Simulation summary

We ran LDA on a two-dimensional structure of monoclinic ZrSn2S3Se3 (Cm) (2-layer) and found that its theoretical min. direct gap is 0.545 eV.

We ran PBE on orthorhombic TaWO4 (Cmmm) and found that its density of electronic states g(E) within roughly 0.2 eV on either side of the Fermi level is 0.425 states/eV per atom.

We ran PET-MAD-S 1.6+D3(BJ) (machine-learned potential) on a two-dimensional structure of monoclinic Bi5SbTe9 (Cm) (1L) and found that its cleavage energy is 0.33 J m-2.

We ran PBE on the (100) face of orthorhombic Si5C (Imm2) (3.5 Å thick film) (remark: doubtful: it includes the strain energy of another functional's geometry) and found that its surface formation energy is 0.97 J m-2.

We ran PBE+D3(BJ) on rhombohedral Bi2Se3 (R-3m) and found that its cell parameter a is 4.141 Å, its cell length c is 28.38 Å, its density is 7.741 g cm⁻³, its average nearest-neighbor distance ⟨d_NN⟩ is 2.903 Å and its average spacing between neighboring layers is 9.460 Å. As measured, Bi2Se3 (R-3m) has a = 4.14, c = 28.701 Å (rhombohedral, 300 K, hexagonal setting, powder XRD) and a density of 7.5 g/cm³ (hexagonal, 298 K).

We ran HSE06@PBE on triclinic Mo4Se5S3 (P1) and found that its theoretical width of the largest electronic gap close to E_F is 1.345 eV and its theoretical gap between the highest occupied and lowest unoccupied levels is 1.345 eV.

We ran PBE0@PBE on the (010) face of monoclinic CdZnSe2 (Cm) (4.1 Å thick film) and found that its theoretical min. direct gap is 4.023 eV. As measured, bulk CdZnSe2 (alloy, F-43m) has a band gap of 2.1 eV (experimental value quoted from Adachi's 2009 compilation).

We ran PET-OMat-S (machine-learned potential) on monoclinic NaAg2In3S6 (C2/m) and found that its G_H is 18.99 GPa, its modulus of elasticity (Hill average) is 48.98 GPa, its frequency of the highest optical mode at Γ in the computed cell is 277.2 cm⁻¹, its ΔE_mix vs. R-3m NaInS2 and R-3m AgInS2 is -0.800 meV per atom, its ν (Hill average) is 0.290 and its longitudinal acoustic velocity (polycrystalline average) is 3.541 km/s.

We ran HSE06@PBE on the (010) face of monoclinic SnGe2SeTe2 (Cm) (8.3 Å thick film) and found that its theoretical band gap E_g is 0.97 eV.

When the (110) surface of antifluorite K2O (Fm-3m) (9.0 Å film) is calculated with r2SCAN, the surface formation energy is 0.38 J m-2.

We ran PBE on InGaNAs (R3m) and found that its min. optical phonon freq. at Γ (imag. as negative) is 71.83 cm⁻¹.

When a neutral Pt vacancy in PtPdSe2S2 (P21) (24-atom cell) is calculated with rev-vdW-DF2, the mean outward displacement of first-shell atoms from the defect site is 0.063 Å and the maximum host-atom displacement Δr_max is 0.254 Å.

We ran HSE06@PBE on a two-dimensional structure of rhombohedral Hf3S5Te (R3) (2-layer) (remark: doubtful) and found that its VBM depth below vacuum is 6.11 eV.

We ran LDA on the (11-20) face of rhombohedral sodium niobium oxide (R3c) (8.1 Å thick film) and found that its electron affinity (EA) is 4.63 eV.

When a sheet of SnPtS4 is calculated with PBE, the cell parameter a is 3.638 Å, the unit cell dimension b is 6.284 Å, the average nearest-neighbor distance ⟨d_NN⟩ is 2.440 Å, the z_max − z_min of the atomic positions is 2.811 Å and the average distance from S to its 3 nearest neighbors is 2.499 Å.

When a neutral O interstitial in NbPO5 (P4/nmm) (28-atom cell, from the pure elements) is calculated with MACE-MPA-0 (machine-learned potential), the defect formation enthalpy ΔH_f is 1.37 eV.

When the (11-20) face of wurtzite indium(III) arsenide (P6_3mc) (4.3 Å thick film) is calculated with HSEsol, the VBM depth below vacuum is 5.80 eV. As measured, InAs (F-43m) has an ionisation energy of 5.42 eV.

We ran PET-OMAD-S (machine-learned potential) on monoclinic Ge3Sn (Cm) and found that its volume per atom is 25.6 Å³/atom.

We ran PBE on the (10-11) face of hexagonal close-packed cadmium metal (11.9 Å thick film) (remark: doubtful: the cells may differ in a second way, such as a distortion that only some of them made, so their differences needn't come from the stated change) and found that its slab thickness d between the centres of the outermost atoms is 10.49 Å.

When orthorhombic indium (Cmcm) is calculated with PBEsol, the cell parameter a is 3.308 Å, the unit cell dimension b is 5.736 Å, the cell length c is 5.433 Å, the density is 7.399 g cm⁻³, the average nearest-neighbor distance ⟨d_NN⟩ is 3.308 Å and the average distance from In to its 12 nearest neighbors is 3.315 Å. When In (phase not stated) is measured, the density is 7.28 g/cm³ (4.2 K).

We ran rev-vdW-DF2 on a sheet of Hf2ZrSSe5 (Cm) (2 layers) and found that its cleavage energy is 0.32 J m-2.

When wurtzite cadmium sulphide is calculated with PBE, the cell parameter a is 4.197 Å, the cell length c is 6.828 Å, the density is 4.607 g cm⁻³, the average nearest-neighbor distance ⟨d_NN⟩ is 2.565 Å and the shortest interatomic distance d_min is 2.565 Å. Measurements on CdS (P63mc) find a = 4.136, c = 6.714 Å and a density of 4.9 g/cm³ (greenockite, 298 K).

We ran PBE+D3(BJ) on the (10-10) face of cadmoselite (cadmium selenide) (14.9 Å thick film) (remark: doubtful: it includes the strain energy of another functional's geometry) and found that its surface formation energy is 0.46 J m-2.

We ran PBE on the (100) face of monoclinic GaAlO3 (17.5 Å thick film) and found that its theoretical min. direct gap is 3.175 eV. As measured, GaAlO3 (alloy, R-3c) has a band gap of 6.45 eV (film, XPS energy-loss onset).